DFT results

Q: What does RPA give for α-rhodium(III) oxide (r2SCAN-optimized structure)?
A: The heat of formation is -0.81 eV/atom.
As measured, Rh2O3 (phase not stated) has a formation enthalpy of -383 kJ/mol (298 K).

Task: estimate the PET-OMATPES (a learned potential that was trained on r²SCAN), at its own relaxed structure and not DFT's result for intermetallic MnIrSn in F-43m, No. 216.
Answer: volume per atom 19.5 Å³ per atom
Experiment gives it a volume of 19.69 Å³/atom (diffraction).

Task: estimate the r²SCAN+rVV10 result for rutile titanium dioxide in P42/mnm, No. 136.
Answer: bulk modulus B0 241 GPa
Experiment gives it a bulk modulus of 211 GPa (rutile).

Q: What does DFT (PBE) give for hauerite (MnS2) in Pa-3?
A: The elastic constant C33 is 98.7 GPa, the elastic constant C44 is 35.0 GPa and the elastic constant C66 is 35.0 GPa.

Task: estimate the diffusion Monte Carlo result for half-Heusler zirconium nickel tin (r2SCAN-optimized structure).
Answer: cohesive energy E_coh 4.96 eV/atom

Task: estimate the revTPSS result for Ba2ZnV2O8 (barium zinc vanadium oxide) in P21/c, No. 14.
Answer: heat of formation -2.58 eV/atom

Task: estimate the revTPSS result for chromium(II) chloride in Pnnm, No. 58.
Answer: heat of formation -0.95 eV/atom
As measured, it has a formation enthalpy of -395 kJ/mol, or -1.36 eV/atom (298 K).

Q: What does OFR2 give for alpha-nickel(II) sulfide?
A: The spin moment at the Ni site is 0.00 μB.
In the lab, NiS (P63/mmc) shows an ordered moment of 1.5 μB (for Ni, just below the first-order magnetic transition).

Q: What does r²SCANh give for cubic rubidium calcium fluoride?
A: The computed bandgap is 8.46 eV.
When it is measured, the band gap is 10.9 eV.

Q: What does DFT (PBE) give for strontium aluminate in P21, No. 4?
A: The computed bandgap is 4.15 eV.
When it is measured, the band gap is 6.5 eV.

Task: estimate the r²SCAN0 result for orthorhombic BaBr2 in Pnma.
Answer: computed direct band gap 6.44 eV

Task: estimate the PBE0 result for tetragonal CsAuI3 perovskite in I4/mmm (on the r2SCAN+rVV10 structure).
Answer: computed direct band gap 1.31 eV
As measured, CsAuI3 (I4/mmm) has a band gap of 1.31 eV.

Q: What does LAK give for Li2Pd3B (lithium palladium boride) in P4332, No. 212?
A: The heat of formation is -0.36 eV/atom.

Task: estimate the RPBE result for rubidium hexaiodotellurate in Fm-3m, No. 225.
Answer: heat of formation -0.77 eV/atom

Task: estimate the DFT-LDA result for scheelite YLF.
Answer: heat of formation -4.02 eV/atom

Task: estimate the HSE06+D3 result for hexagonal MnPtGa.
Answer: volume per atom 14.7 Å³ per atom
When it is measured, the volume is 15.08 Å³/atom (diffraction).